We ran SevenNet-l3i5 (machine-learned potential) on MgIn2GeO6 [R3, #146] and found that its formation energy is -1.8 eV per atom.
We ran LAK on ordered W0.75Mo0.25Se2 [Pmm2, #25] (remark: doubtful: it includes the strain energy of another functional's geometry) and found that its formation energy is -0.5 eV per atom.
When Sr2AlNbO6 [I4/m, #87] is calculated with MACE-MPA-0 (machine-learned potential), the formation energy is -3.1 eV per atom.
Experimentally, Bi2SeTe2 (R-3m) has a formation enthalpy of -102 kJ/mol, or -0.211 eV per atom (at 298 K, by electromotive force measurements). We ran rev-vdW-DF2 on tetradymite-type Bi2SeTe2 [R-3m, #166] and found that its formation energy is -0.3 eV per atom.
When Au3CuSn4 [Pmma] is calculated with MACE-MPA-0 (machine-learned potential), the formation energy is -0.1 eV per atom.
When Hf2Zr3TiN6 [Cm, #8] is calculated with DFT-PBE (remark: doubtful: it includes the strain energy of another functional's geometry), the formation energy is -1.7 eV per atom.
We ran DFT-r2SCAN on HfV2N3 [P-3m1, #164] (remark: doubtful: it includes the strain energy of another functional's geometry) and found that its formation energy is -1.4 eV per atom.
When AsPN2Cl4 [Cm, #8] is calculated with PET-OMat-S+D3(BJ) (machine-learned potential), the formation energy is -0.5 eV per atom.